Computed values

HSE06 predicts that tetragonal lanthanum orthovanadate has a calculated Eg of 4.7 eV. As measured, LaVO4 (monoclinic monazite, P21/c) has a band gap of 3.4 eV (powder, 300 K, diffuse reflectance).
MS-PBEl gives a thin film exposing the (001) face of ordered Ba0.75Sr0.25 (film thickness ~14 Å, {110}-oriented with respect to the parent cubic axes) a calculated Eg of 0.0 eV.
HSE12 predicts that the (101) surface of Ca3Ga2O6 [No. 139] (11.1-Å-thick slab) has a calculated Eg of 3.9 eV.
HSE12s predicts that the (110) surface of Ta2Mo3 [No. 123] (9.0-Å-thick slab) has a calculated Eg of 0.0 eV.
HISS+SOC predicts that Pb4Ti2ZrSnO12 [No. 42] has a calculated Eg of 3.8 eV.
HSE06 predicts that Ga2NP [No. 1] has a calculated Eg of 1.1 eV.
HSE06 predicts that the (100) surface of CsLiI2 [P4/nmm] (11.0 Å film) has a calculated Eg of 4.8 eV.
r2SCAN+SOC gives the (100) surface of PdAu4In [C2/m] (4.3 Å film) a calculated Eg of 0.0 eV.
HSE06 gives the (001) surface of Rb2CdF4 [No. 139] (20.7-Å-thick slab) a calculated Eg of 5.8 eV.
HSE06 predicts that the (11-20) surface of ScMoC2 [No. 194] (4.7-Å-thick slab) has a calculated Eg of 0.0 eV.
HSE06 gives the (001) surface of ScZrBi [No. 129] (7.9-Å-thick slab) a calculated Eg of 0.0 eV.
HSE06 gives the (100) surface of PbSn4Se5 [No. 12] (6.1-Å-thick slab) (remark: doubtful: the cells may differ in a second way, such as a distortion that only some of them made, so their differences needn't come from the stated change) a calculated Eg of 1.1 eV.
HSE06 gives the (100) surface of Ti6CN2O3 [C2/m] (19.1 Å film) a calculated Eg of 0.0 eV.
HSE06 gives the (110) surface of zincblende indium(III) phosphide [No. 216] (14.5-Å-thick slab) a calculated Eg of 1.7 eV. In experiments on bulk InP (sphalerite, F-43m), the band gap is 1.35 eV (at Γ).
HSE06 predicts that the (110) surface of Ag3Cu7 [No. 99] (5.8-Å-thick slab) has a calculated Eg of 0.0 eV.
PBEsol+SOC gives the (11-20) surface of CeAgGe [P63mc] (6.7 Å film) a calculated Eg of 0.0 eV.